First-principles data

Q: What does LDA give for bct elemental silicon (I4/mmm)?
A: The mean atomic volume is 21 A^3/atom.
Experimentally, Si (Fd-3m) has a volume of 20.02 Å³/atom (diffraction).

Q: What does GGA-PBEsol give for CrB-type CaSi (Cmcm)?
A: The intrinsic resistivity at 300 K is 32 uOhm cm.
When it is measured, the resistivity is 282 μΩ cm (polycrystal, 273 K).

Task: estimate the r²SCAN result for In2SSe2 (Imm2) (remark: without LO-TO splitting).
Answer: ω_max(Γ) 345 cm⁻¹

Task: estimate the GGA-PBEsol result for Ca2ReNi2 (C2/m) (on the lattice of Ca2MnNi2).
Answer: nearest-neighbor distance averaged over all atoms 2.617 Å and mean Re-site bond distance (CN = 4) 2.407 Å

Q: What does MACE-MPA-0 (machine-learned potential) give for Sc2TaZn6 (P6/mmm)?
A: The elastic constant C44 is 56.11 GPa, the ν_VRH is 0.224, the polycrystalline P-wave velocity is 4.825 km/s, the v_t (polycrystal) is 2.876 km/s and the Debye characteristic temperature from elastic data is 374.1 K.

Q: What does GGA-PBEsol give for Li6AsP (P-3m1) (2 + 2 superlattice)?
A: The conduction-band effective mass is 0.28 mₑ.

Task: estimate the PET-OMat-S (machine-learned potential) result for magnesium metasilicate (R3c) (at 6 GPa).
Answer: mean atomic volume 8 A^3/atom
In the lab, MgSiO3 (Pbca) at ambient pressure shows a volume of 10.39 Å³/atom (diffraction).

Q: What does LDA give for CuAl6 (C2/m)?
A: The mean density of states in a window of roughly ±0.2 eV centred on E_F is 0.365 states/eV per atom.

Q: What does r²SCAN give for V2MoAu (P4/nmm)?
A: The phonon resistivity ρ_ph perpendicular to c at T = 300 K is 29.57 uOhm cm, the phonon-limited resistivity along the c axis at 300 K is 23.84 uOhm cm, the λ_ep is 0.585 and the electronic MFP λ_e (T = 300 K) is 7.257 nm.

Task: estimate the GGA-PBEsol result for Cd2SeTe (P3m1) (remark: without LO-TO splitting).
Answer: ω_max(Γ) 175 cm⁻¹

Task: estimate the GGA-PBEsol result for InAl3P2Sb2 (C2) (on the lattice of InGa3P2Sb2) (remark: without LO-TO splitting).
Answer: ω_max(Γ) 430 cm⁻¹

Task: estimate the MACE-MPA-0 (machine-learned potential) result for RuRh2Pt (I4/mmm).
Answer: incompressibility 297 GPa

Q: What does GGA-PBEsol give for Mg2SiGeN4 (Pc)?
A: The harmonic average of the effective mass of holes over crystal directions is 1.653 mₑ, the VRH shear modulus G is 93.07 GPa, the Young's modulus (Voigt–Reuss–Hill average) is 235.3 GPa, the highest Γ-point phonon frequency of the simulation cell is 874.2 cm⁻¹, the ΔE_mix vs. Pna21 MgSiN2 and Pna21 MgGeN2 is 2.700 meV atom⁻¹ and the ν_VRH is 0.264.

Q: What does optB88-vdW give for Pd5SnSe2 (I4/mmm) (+1.5% biaxial strain in the (001) plane)?
A: The mean density of states in a window of roughly ±0.2 eV centred on E_F is 0.480 states/eV per atom.

Task: estimate the TM result for In5AlN3P3 (P3m1).
Answer: mean atomic volume 19 A^3/atom

Q: What does WC give for Ta3WMo2 (P4/mmm)?
A: The heat of formation is -0.2 eV per atom.